Simulation summary

Within PBEsol, MgZnO2 (space group P3m1) ((0001) plane strained biaxially by +2%) is found to have a computed band gap of 1.6 eV. When Mg0.5Zn0.5O (alloy) is measured, the band gap is 4.5 eV (film, metastable solid solution).
NaCu3O2 (space group R-3m) (at 2.5 GPa) was studied in BLYP, where its computed band gap equals 1.5 eV.
Ag2HfMoF12 (space group Cmmm) (ε_[010] = -1%, uniaxial) was studied in PBE0 (remark: doubtful: the step to a band edge, which was taken from another method's bands, may not hold here), where its computed band gap equals 1.4 eV.
GeSi2N4 (space group P21/m) (-1.6% uniaxial strain along [010]) was studied in GFN1-xTB (tight binding), where its computed band gap equals 3.7 eV.
Within PBEsol0, hexagonal CdTe is found to have a computed band gap of 1.8 eV. Experimentally, CdTe (P63mc) has a band gap of 1.47 eV (film, UV-Vis absorption).
Within HSEsol, beta-Ga2O3 (space group C2/m) is found to have a computed band gap of 3.7 eV. In experiments on it, the band gap is 4.9 eV (direct).
Within PBE, SrPbTi2O6 (space group I4mm) is found to have a computed band gap of 2.0 eV. In experiments on Pb0.5Sr0.5TiO3 (alloy), the optical gap is 3.55 eV (film).
Within HSEsol, Nb4CoS8 (space group P63/mmc) is found to have a computed band gap of 0.0 eV.
Cd2SSe (space group Pmn21) was studied in HSE06@PBE, where its computed band gap equals 1.4 eV.
Al2BiBr (space group Cm) was studied in HSE06@PBE (remark: doubtful: the step to a band edge, which was taken from another method's bands, may not hold here), where its computed band gap equals 0.5 eV.
Within r²SCAN, Sr3ZrHfTiO9 (space group Amm2) (-0.75% biaxial strain in the (100) plane) is found to have a computed band gap of 3.1 eV.
Nb2O5 (space group P2/m) was studied in HSE06@PBE, where its computed band gap equals 3.6 eV. Measurements on it find a band gap of 3.1 eV (monoclinic, powder, diffuse reflectance spectroscopy).
Within revPBE, NaLiBa2Pd2H6 (space group P-3m1) is found to have a computed band gap of 1.3 eV.
Within HSE06@PBE, SnBi4Te7 (space group P-3m1) ((0001) plane strained biaxially by -0.75%) (remark: doubtful: the step to a band edge, which was taken from another method's bands, may not hold here) is found to have a computed band gap of 0.6 eV.
ScSi2NbO8 (space group I-4m2) was studied in HSE06, where its computed band gap equals 4.4 eV.
wurtzite CdS (space group P63mc) was studied in r²SCAN, where its computed band gap equals 1.6 eV. In the lab, it shows a band gap of 2.42 eV (wurtzite, at Γ).